First-principles data

Q: What does r2SCAN+rVV10 give for aluminum boride (Al<sub>2</sub>B) [P-3m1]?
A: The atomic volume is 14.0 Å³/atom.

Task: estimate the PBEsol result for C1 Ge2 Si4 Sn1 [Cm] (-3% (001) biaxial strain).
Answer: atomic volume 18.3 Å³/atom

Q: What does r2SCAN+D3(BJ) give for Cd4 S6 Se1 Zn3 [R3m] (P = 2 GPa)?
A: The atomic volume is 22.2 Å³/atom.

Task: estimate the PBEsol result for La5AgS8 [I-4].
Answer: atomic volume 22.6 Å³/atom

Task: estimate the r2SCAN+SOC result for the Ta-Pt compound Ta<sub>4</sub>Pt [I4/m].
Answer: atomic volume 17.3 Å³/atom

Task: estimate the HSE06+D3(BJ) result for rhombohedral arsenic telluride (+0.8% (0001) biaxial strain).
Answer: atomic volume 26.2 Å³/atom
Measurements on unstrained As2Te3 (C2/m) find a volume of 28.45 Å³/atom (diffraction).

Q: What does PBEsol give for the Ta-Nb-W-Mo compound Ta<sub>2</sub>NbWMo<sub>2</sub> [Cmmm]?
A: The atomic volume is 16.4 Å³/atom.

Task: estimate the r2SCAN+rVV10 result for Ge3Si7 [Imm2] (+0.5% uniaxial strain along [010]).
Answer: atomic volume 20.8 Å³/atom

Task: estimate the r2SCAN+SOC result for V3Re2WP6 [P-31m].
Answer: atomic volume 13.6 Å³/atom

Task: estimate the rVV10 result for S3 Se5 [P1] (P = 4 GPa).
Answer: atomic volume 23.8 Å³/atom

Task: estimate the PBEsol result for the Co-Pd compound CoPd<sub>7</sub> [Fm-3m].
Answer: atomic volume 14.2 Å³/atom

Task: estimate the rVV10+SOC result for cesium yttrium thallium sulfide (CsY<sub>2</sub>TlS<sub>4</sub>) [P-6m2].
Answer: atomic volume 27.7 Å³/atom

Task: estimate the r2SCAN result for ordered W<sub>0.5</sub>Mo<sub>0.5</sub>N [Amm2].
Answer: atomic volume 10.1 Å³/atom

Task: estimate the LDA result for platinum telluride (PtTe) [R-3m].
Answer: atomic volume 22.1 Å³/atom
In experiments on PtTe (R-3m), the volume is 22.65 Å³/atom (diffraction).

Q: What does PBEsol give for gold indium telluride (AuInTe<sub>2</sub>) [P1]?
A: The atomic volume is 29.7 Å³/atom.

Task: estimate the PBEsol result for C3 Si5 [I-42m] (under uniaxial strain of -1.5% in the [001] direction).
Answer: atomic volume 12.3 Å³/atom

Task: estimate the BLYP result for B2 Li1 Mg2 N4 Na1 [C222].
Answer: atomic volume 14.1 Å³/atom

Task: estimate the LAK result for potassium vanadium manganese fluoride (K<sub>2</sub>VMnF<sub>6</sub>) [Fm-3m].
Answer: atomic volume 14.4 Å³/atom

Q: What does r2SCAN0 give for Ag1 Ba4 C2 Li1 O10 [I-42m]?
A: The atomic volume is 14.3 Å³/atom.

Task: estimate the HSE06 result for SrLaAu2Sn2 [C2/m].
Answer: atomic volume 27.3 Å³/atom

Q: What does PET-OMat-S+D3(BJ) (machine-learned potential) give for beta-gallium selenide [P6<sub>3</sub>/mmc]?
A: The atomic volume is 24.6 Å³/atom.
When GaSe (P63/mmc) is measured, the volume is 24.13 Å³/atom (diffraction).

Q: What does HSE06 give for Zr3TiAg4In4 [P-43m]?
A: The atomic volume is 22.1 Å³/atom.

Q: What does LAK give for titanium nickel antimonide (TiNi<sub>5</sub>Sb) [P4/mmm]?
A: The atomic volume is 14.0 Å³/atom.

Q: What does r2SCAN+D3(BJ) give for pyrite-type GeN<sub>2</sub> [Pa-3]?
A: The atomic volume is 8.5 Å³/atom.